DFT results

Q: What does r2SCAN+U give for K2NiF5 in Pbam?
A: The volume is 14.6 Å³/atom.

Task: estimate the r2SCAN meta-GGA result for BaLa2O4 in Fd-3m.
Answer: volume 20.6 Å³/atom

Experimentally, FeAsO4 (P21/c) has a volume of 12.36 Å³/atom (diffraction).
Q: What does r2SCAN meta-GGA give for FeAsO4 in I41md?
A: The volume is 9.8 Å³/atom.

Task: estimate the DFT (PBE) result for AgMnSbO6 in P312.
Answer: volume 12.0 Å³/atom

Task: estimate the r2SCAN+rVV10 result for Na2SrC in Fm-3m.
Answer: volume 18.6 Å³/atom

Q: What does r2SCAN meta-GGA give for Pr2Ru2I in P63/mmc?
A: The volume is 28.5 Å³/atom.

Task: estimate the DFT (PBEsol) result for Li13Sb3Te2 in C2/m.
Answer: volume 18.9 Å³/atom

Task: estimate the DFT (PBE) result for Be5Al3B4 in I-42m.
Answer: volume 9.7 Å³/atom

Task: estimate the DFT (PBE) result for DySI in R-3m.
Answer: volume 34.5 Å³/atom

Task: estimate the HSE06 hybrid DFT result for Bi2Mn2S5 in R-3m.
Answer: volume 27.0 Å³/atom

Q: What does r2SCAN meta-GGA give for PtZnIn2 in Cmcm?
A: The volume is 19.9 Å³/atom.

Q: What does HSEsol give for Na2BaSbH in P4/mbm?
A: The volume is 26.6 Å³/atom.

Task: estimate the r2SCAN+rVV10 result for K2Pt3Sb in P-1.
Answer: volume 25.0 Å³/atom

Q: What does r2SCAN meta-GGA give for Na2AgCd2O2F3 in P4/nmm?
A: The volume is 13.2 Å³/atom.

Q: What does r2SCAN meta-GGA give for Li2MgZrO4 in I-4m2?
A: The volume is 9.9 Å³/atom.

When Mn2O3 (Ia-3) is measured, the volume is 10.43 Å³/atom (diffraction).
Task: estimate the r2SCAN meta-GGA result for Mn2O3 in Pmma.
Answer: volume 10.0 Å³/atom

Task: estimate the r2SCAN+U result for MgFeO3 in R3.
Answer: volume 9.8 Å³/atom

Q: What does r2SCAN meta-GGA give for Sc2Rh in I4/mcm?
A: The volume is 20.0 Å³/atom.

Task: estimate the r2SCAN meta-GGA result for La2SeS2 in I-42d.
Answer: volume 26.2 Å³/atom

Q: What does r2SCAN meta-GGA give for Li2FeTe2 in Ibam?
A: The volume is 23.0 Å³/atom.

Task: estimate the vdW-DF-cx result for LuHO in P4/nmm.
Answer: volume 12.5 Å³/atom

Task: estimate the HSE06 hybrid DFT result for Na2NiF6 in P321.
Answer: volume 13.4 Å³/atom

Q: What does r2SCAN meta-GGA give for Zn2Al2TaN5 in Cmc21?
A: The volume is 11.7 Å³/atom.

Q: What does r2SCAN meta-GGA give for Ti2ZnB2 in Pmmm?
A: The volume is 11.2 Å³/atom.